Q: What does PBE give for Ta$_2$O$_5$ (space group Cmmm) (uniaxially strained by -3% along [100]) (remark: doubtful)?
A: The CBM effective mass is 0.58 m₀.

Q: What does PBE+D3(BJ) give for MoCrO$_6$ (space group Pm) (remark: doubtful)?
A: The CBM effective mass is 3.23 m₀.

Q: What does PBE+D3(BJ) give for Sn$_4$S$_5$Se$_3$ (space group P3m1) ((0001) plane strained biaxially by +3%, remaining dimensions unchanged)?
A: The CBM effective mass is 0.38 m₀.

Task: estimate the rev-vdW-DF2 result for WMo$_3$Te$_8$ (space group Imm2) (under biaxial strain of -1.5% in the (010) plane) (remark: doubtful).
Answer: CBM effective mass 0.43 m₀

Q: What does PBEsol give for GeO2 (space group C2221) (+1% biaxial strain in the (001) plane)?
A: The CBM effective mass is 0.49 m₀.

Task: estimate the GFN1-xTB (tight binding) result for GaB$_3$N$_3$P (space group Pmm2).
Answer: CBM effective mass 0.73 m₀

Q: What does PBE+D3(BJ) give for InGa$_3$Se$_3$S (space group P3m1)?
A: The CBM effective mass is 0.12 m₀.

Q: What does WC give for InAlO$_3$ (space group C2/m) (uniaxially strained by +4.5% along [001])?
A: The CBM effective mass is 0.27 m₀.

Task: estimate the BLYP result for ScInN2 (space group P3m1).
Answer: CBM effective mass 0.21 m₀

In experiments on Zn3InGaO6 (R-3m), the electron mass is 0.2 m_e (Seebeck coefficient against carrier density).
Q: What does SCAN give for Zn3InGaO6 (space group R3m)?
A: The CBM effective mass is 0.17 m₀.

Task: estimate the r2SCAN result for a nanosheet of In$_2$TeSe (biaxially strained in plane by +2%).
Answer: CBM effective mass 0.44 m₀

Task: estimate the PBEsol result for Al$_4$As$_3$P (space group P-43m).
Answer: CBM effective mass 0.30 m₀

Q: What does LDA give for rock-salt LiCl (space group Fm-3m) (under biaxial strain of +2% in the (001) plane)?
A: The CBM effective mass is 0.46 m₀.

Task: estimate the GLLB-SC result for dolomite-type MgCdC2O6 (space group R-3) (+5.4% shear strain between [1-100] and [0001]).
Answer: CBM effective mass 0.88 m₀

Q: What does PBE give for SnGeSi$_2$O$_8$ (space group C2)?
A: The CBM effective mass is 0.58 m₀.

Task: estimate the PBEsol result for YLuSi$_2$O$_7$ (space group C2/m) (under biaxial strain of -0.5% in the (100) plane).
Answer: CBM effective mass 0.48 m₀